Simulation summary

hybrid DFT (HSE06) run on HgPbF6 [R-3], on the lattice of HgRhF6 finished: theoretical direct band gap = 3.293 eV
DFT (PBEsol) run on Na2Li2ZrS2O2 [C2/m] finished: theoretical direct band gap = 1.709 eV
DFT (r2SCAN) run on Fe7Co [Pmmm] finished: longitudinal wave velocity of the polycrystalline aggregate = 5.940 km s⁻¹, vt (polycrystal) = 3.101 km s⁻¹, Debye characteristic temperature from elastic data = 456.2 K
MACE-MPA-0 (machine-learned potential) run on CdZn2S3 [P3m1] finished: bulk modulus K = 61 GPa
hybrid DFT (HSE06) run on CdPb3SSe3 [Immm], Imm2 order with 42% unlike pairs finished: theoretical band gap = 0.7 eV
DFT (r2SCAN) run on Sc5PdIn4 [P4/mmm], on the lattice of Sc5PdGe4 finished: average distance from each atom to its closest neighbor = 2.888 Å, mean In-site bond distance (CN = 12) = 3.019 Å
DD-r²SCANH run on C10H18 [P21/c], at 0.5 GPa finished: theoretical direct band gap = 9.640 eV
DFT (PBEsol) run on L12 Fe3Ga, -2.25% uniaxial strain along [111] finished: average DOS within approximately ±0.2 eV of the Fermi level = 0.570 states/eV per atom, mean Fermi speed = 2.646 10⁵ m/s, spin polarization around the Fermi energy = 0.89 %, largest local magnetic moment (spin contribution) = 2.284 Bohr magnetons, MAE per atom (> 0 for easy axis) = -0.014 meV atom⁻¹, magneto-crystalline anisotropy energy (MAE) per volume (positive values favour an easy axis) = -0.194 MJ/m³ [lab value: unstrained Fe3Ga (Fm-3m): ordered moment = 2.18 μB (for Fe, 298 K, site D)]
r²SCAN-L run on Ti3MoAl2 [P4/mmm] finished: ΔHf = -0.4 eV atom⁻¹
DFT (r2SCAN) run on Mo2Si [P-62m] finished: atomic volume = 15 A^3/atom
DFT (r2SCAN) run on TaV2Ni6Cd3 [Cmmm] finished: average DOS within approximately ±0.4 eV of the Fermi level = 0.798 states/eV per atom
rev-vdW-DF2 run on TiS2 [Pa-3] finished: atomic volume = 18 A^3/atom [lab value: TiS2 (C2/m): volume = 39.12 Å³/atom (diffraction)]